Calculated properties

With DFT (LDA), we obtain for Ag3Cu3Sn2 (space group Pm) (uniaxial strain ∥ [010]: +1.5%) a lattice constant a of 4.896 angstrom, a cell length b of 4.534 angstrom, a unit-cell parameter c of 5.628 angstrom, a ρ_calc of 9.994 g cm⁻³, an average distance from each atom to its closest neighbor of 2.708 angstrom and a distance from tin to the closest atom in its first coordination shell of 2.698 angstrom.
With PBE+U, we obtain for Al2Bi2Mn2O9 (space group Pbam) a lattice constant a of 7.946 angstrom, a cell length b of 8.754 angstrom and a unit-cell parameter c of 5.851 angstrom.
Calculations on GeO6SiSn (space group P1) (+2.4% isotropic strain within the (010) plane) with DFT-PBEsol yield a lattice constant a of 5.011 angstrom, a cell length b of 5.117 angstrom, a unit-cell parameter c of 5.910 angstrom, a ρ_calc of 3.947 g cm⁻³, an average distance from each atom to its closest neighbor of 1.708 angstrom and a distance from tin to the closest atom in its first coordination shell of 1.945 angstrom.
With PBE+U, we obtain for Fe2K4O5 (space group P21/c) a lattice constant a of 6.534 angstrom, a cell length b of 6.013 angstrom, a unit-cell parameter c of 10.09 angstrom and a β (conventional cell) of 103.1 degrees.
With DFT-r2SCAN, we obtain for zinc-blende magnesium monosulfide (uniaxial strain ∥ [111]: -0.75%) a lattice constant a of 5.656 angstrom, a ρ_calc of 2.069 g cm⁻³, an average distance from each atom to its closest neighbor of 2.446 angstrom, a distance from magnesium to the closest atom in its first coordination shell of 2.446 angstrom, a longest Mg–neighbour distance in the first coordination sphere of 2.451 angstrom and a ⟨ε_⊥⟩ of 0.207 %. In experiments on unstrained MgS (cubic, Fm-3m), the density is 2.68 g/cm³ (theoretical density). In experiments on unstrained MgS (zincblende, F-43m), a = 5.62 Å.
With DFT-r2SCAN, we obtain for ordered In0.75Ga0.25P (space group Cm) (uniaxial strain ∥ [001]: +0.5%) a lattice constant a of 15.19 angstrom, a cell length b of 4.076 angstrom, a unit-cell parameter c of 7.115 angstrom, a ρ_calc of 4.585 g cm⁻³, an average distance from each atom to its closest neighbor of 2.464 angstrom and a distance from indium to the closest atom in its first coordination shell of 2.514 angstrom.
Calculations on monoclinic triiron tetraselenide (space group C2/m) (non-spin-polarized) with DFT-PBE yield a lattice constant a of 11.76 angstrom, a cell length b of 3.539 angstrom, a unit-cell parameter c of 6.049 angstrom, a ρ_calc of 7.274 g cm⁻³ and an average distance from each atom to its closest neighbor of 2.376 angstrom. Measurements on Fe3Se4 (C2/m) find b = 3.532 Å (powder, diffraction, on the paper's own axes). Measurements on Fe3Se4 (monoclinic, pseudo NiAs type, C2/m) find a density of 6.52 g/cm³ (powder, 293 K, X-ray density from cell, neutron diffraction).
With DFT-PBEsol, we obtain for CuO3PbSr (space group Imm2) (P = 5 GPa) a lattice constant a of 3.436 angstrom, a cell length b of 3.890 angstrom, a unit-cell parameter c of 12.51 angstrom, a ρ_calc of 8.070 g cm⁻³, an average distance from each atom to its closest neighbor of 2.107 angstrom and a distance from strontium to the closest atom in its first coordination shell of 2.467 angstrom.
With PBE+U, we obtain for Gd2GePt2 (space group Fdd2) a lattice constant a of 9.810 angstrom, a cell length b of 15.69 angstrom and a unit-cell parameter c of 5.568 angstrom.
With DFT-PBEsol, we obtain for GeO4Se (space group P2/m) (P = 7.5 GPa) a lattice constant a of 4.574 angstrom, a cell length b of 2.968 angstrom, a unit-cell parameter c of 4.541 angstrom, a ρ_calc of 5.808 g cm⁻³, an average distance from each atom to its closest neighbor of 1.912 angstrom and a mean distance d_avg of the 6 nearest atoms from the Ge site of 1.901 angstrom.
With DFT-PBEsol, we obtain for BaPb2Zr3O9 (space group Amm2) a lattice constant a of 12.45 angstrom, a cell length b of 5.881 angstrom, a unit-cell parameter c of 5.968 angstrom, a ρ_calc of 7.370 g cm⁻³, an average distance from each atom to its closest neighbor of 2.141 angstrom and a distance from lead to the closest atom in its first coordination shell of 2.354 angstrom.
Calculations on CoMnPr (space group Ima2) with DFT-PBE yield a lattice constant a of 5.340 angstrom, a cell length b of 7.347 angstrom, a unit-cell parameter c of 4.862 angstrom, a ρ_calc of 8.872 g cm⁻³, an average distance from each atom to its closest neighbor of 2.634 angstrom and a distance from manganese to the closest atom in its first coordination shell of 2.431 angstrom.
Calculations on AlLa2O6Ru (space group P4/mmm) (P = 9 GPa) with DFT-PBEsol yield a lattice constant a of 3.807 angstrom, a unit-cell parameter c of 7.596 angstrom, a ρ_calc of 7.569 g cm⁻³, an average distance from each atom to its closest neighbor of 2.032 angstrom, a distance from aluminum to the closest atom in its first coordination shell of 1.818 angstrom and a longest Al–neighbour distance in the first coordination sphere of 1.904 angstrom.
Calculations on In4Ni5Sn3 (space group I4mm) with DFT-PBE yield a lattice constant a of 8.429 angstrom and a unit-cell parameter c of 6.194 angstrom.
Calculations on Al3IrNbRu4Ti (space group Amm2) (-2.25% isotropic strain within the (100) plane) with DFT-r2SCAN yield a lattice constant a of 3.138 angstrom, a cell length b of 4.220 angstrom, a unit-cell parameter c of 20.86 angstrom, a ρ_calc of 9.838 g cm⁻³, an average distance from each atom to its closest neighbor of 2.548 angstrom and a distance from titanium to the closest atom in its first coordination shell of 2.488 angstrom.
With DFT-PBEsol, we obtain for AgCl6Li5 (space group P-3m1) (uniaxial strain ∥ [1-100]: -4.5%) a lattice constant a of 3.506 angstrom, a unit-cell parameter c of 18.20 angstrom, a ρ_calc of 2.959 g cm⁻³, an average distance from each atom to its closest neighbor of 2.492 angstrom, a distance from chlorine to the closest atom in its first coordination shell of 2.470 angstrom and a longest Cl–neighbour distance in the first coordination sphere of 2.747 angstrom.
With rVV10, we obtain for ordered Ge1.5Si0.5C (space group P3m1) (P = 1 GPa) a lattice constant a of 3.136 angstrom, a unit-cell parameter c of 11.13 angstrom, a ρ_calc of 4.731 g cm⁻³, an average distance from each atom to its closest neighbor of 2.041 angstrom, a distance from germanium to the closest atom in its first coordination shell of 1.941 angstrom and a longest Ge–neighbour distance in the first coordination sphere of 2.523 angstrom.
With DFT-PBEsol, we obtain for CoWP (space group Pnma) (+1% uniaxial strain along [010]) a lattice constant a of 5.711 angstrom, a cell length b of 3.748 angstrom, a unit-cell parameter c of 6.673 angstrom, a ρ_calc of 12.73 g cm⁻³, an average distance from each atom to its closest neighbor of 2.230 angstrom and a distance from cobalt to the closest atom in its first coordination shell of 2.163 angstrom.
With PBE+D3(BJ), we obtain for Mg3H4Se5 (space group P-3m1) (at 6 GPa) a lattice constant a of 3.912 angstrom, a unit-cell parameter c of 14.10 angstrom, a ρ_calc of 4.194 g cm⁻³, an average distance from each atom to its closest neighbor of 1.861 angstrom, a distance from magnesium to the closest atom in its first coordination shell of 2.593 angstrom and a longest Mg–neighbour distance in the first coordination sphere of 2.717 angstrom.
With DFT-PBEsol, we obtain for HfP2Sr (space group R-3m) (P = 2 GPa) a lattice constant a of 3.820 angstrom, a unit-cell parameter c of 20.29 angstrom, a ρ_calc of 6.375 g cm⁻³, an average distance from each atom to its closest neighbor of 2.707 angstrom, a distance from hafnium to the closest atom in its first coordination shell of 2.627 angstrom and a longest Hf–neighbour distance in the first coordination sphere of 2.627 angstrom.
With DFT-PBE, we obtain for ordered Sn0.125Ge0.875 (space group R3) a lattice constant a of 10.28 angstrom, a unit-cell parameter c of 6.094 angstrom, a ρ_calc of 5.605 g cm⁻³, an average distance from each atom to its closest neighbor of 2.523 angstrom, a distance from germanium to the closest atom in its first coordination shell of 2.483 angstrom and a longest Ge–neighbour distance in the first coordination sphere of 2.724 angstrom.
With DFT-PBE, we obtain for HfW3S4O4 (space group Cmmm) (-1.5% biaxial strain in the (001) plane) a lattice constant a of 6.882 angstrom, a cell length b of 8.438 angstrom, a unit-cell parameter c of 6.190 angstrom, a ρ_calc of 8.522 g cm⁻³, an average distance from each atom to its closest neighbor of 2.150 angstrom and a distance from sulfur to the closest atom in its first coordination shell of 2.359 angstrom.
With DFT-PBEsol, we obtain for Mg2SnSiO6 (space group R3) (-3% uniaxial strain along [0001]) a lattice constant a of 5.069 angstrom, a unit-cell parameter c of 13.21 angstrom, a ρ_calc of 4.937 g cm⁻³, an average distance from each atom to its closest neighbor of 1.875 angstrom, a distance from tin to the closest atom in its first coordination shell of 2.019 angstrom and a longest Sn–neighbour distance in the first coordination sphere of 2.133 angstrom.
Calculations on B8CoFe5Ni2 (space group Pm) with DFT-PBEsol yield a lattice constant a of 5.237 angstrom, a cell length b of 2.985 angstrom, a unit-cell parameter c of 7.864 angstrom, a ρ_calc of 7.321 g cm⁻³, an average distance from each atom to its closest neighbor of 1.949 angstrom and a β (conventional cell) of 90.41 degrees.
Calculations on 2H graphite (carbon) (-1% isotropic strain within the (0001) plane) with rev-vdW-DF2 yield a lattice constant a of 2.444 angstrom, a unit-cell parameter c of 6.609 angstrom, a ρ_calc of 2.334 g cm⁻³, an average distance from each atom to its closest neighbor of 1.411 angstrom, a distance from carbon to the closest atom in its first coordination shell of 1.411 angstrom and a longest C–neighbour distance in the first coordination sphere of 1.411 angstrom. Experiment gives unstrained C (graphite, hP4, P63/mmc) a = 2.461, c = 6.709 Å (298 K). Experiment gives unstrained C (hexagonal (graphite), P63/mmc) a density of 2.25 g/cm³.
Calculations on HfNbO8Ti2 (space group Pmmm) with DFT-r2SCAN yield a lattice constant a of 3.063 angstrom, a cell length b of 6.620 angstrom, a unit-cell parameter c of 6.713 angstrom, a ρ_calc of 6.040 g cm⁻³, an average distance from each atom to its closest neighbor of 2.002 angstrom and a distance from oxygen to the closest atom in its first coordination shell of 1.965 angstrom.
With DFT-PBEsol, we obtain for KNi2Se2 (space group I4/mmm) (+2% biaxial strain in the (001) plane) a lattice constant a of 3.950 angstrom, a unit-cell parameter c of 12.45 angstrom, a ρ_calc of 5.377 g cm⁻³, an average distance from each atom to its closest neighbor of 2.549 angstrom, a distance from nickel to the closest atom in its first coordination shell of 2.350 angstrom and a longest Ni–neighbour distance in the first coordination sphere of 2.350 angstrom. In the lab, unstrained KNi2Se2 (I4/mmm) shows a = 3.904, c = 13.443 Å (diffraction).
With DFT-PBEsol, we obtain for AuBiCuPd (space group F-43m) (P = 5 GPa) a lattice constant a of 6.459 angstrom, a ρ_calc of 14.20 g cm⁻³, an average distance from each atom to its closest neighbor of 2.797 angstrom and a mean distance d_avg of the 8 nearest atoms from the Bi site of 2.797 angstrom.
Calculations on SiGe (space group Pmm2) (+1.5% biaxial strain in the (001) plane) with DFT (LDA) yield a lattice constant a of 3.965 angstrom, a cell length b of 11.88 angstrom, a unit-cell parameter c of 5.427 angstrom, a ρ_calc of 3.925 g cm⁻³, an average distance from each atom to its closest neighbor of 2.383 angstrom and a distance from germanium to the closest atom in its first coordination shell of 2.395 angstrom.
Calculations on zinc monosulfide (space group P3m1) (uniaxial strain ∥ [1-100]: +0.8%) with DFT-r2SCAN yield a lattice constant a of 3.829 angstrom, a unit-cell parameter c of 31.07 angstrom, a ρ_calc of 4.123 g cm⁻³, an average distance from each atom to its closest neighbor of 2.334 angstrom, a distance from sulfur to the closest atom in its first coordination shell of 2.333 angstrom and a longest S–neighbour distance in the first coordination sphere of 2.341 angstrom. Measurements on unstrained ZnS (phase not stated) find a density of 4100 kg/m³ (Ag-activated scintillator).
With DFT-PBEsol, we obtain for potassium metaantimonate (space group Pnma) (-2.4% isotropic strain within the (100) plane) a lattice constant a of 5.698 angstrom, a cell length b of 7.774 angstrom, a unit-cell parameter c of 5.505 angstrom, a ρ_calc of 5.689 g cm⁻³, an average distance from each atom to its closest neighbor of 2.095 angstrom and a distance from antimony to the closest atom in its first coordination shell of 1.949 angstrom.
Calculations on B3GdIr3Si (space group P63/m) with PBE+U yield a lattice constant a of 7.741 angstrom and a unit-cell parameter c of 4.001 angstrom.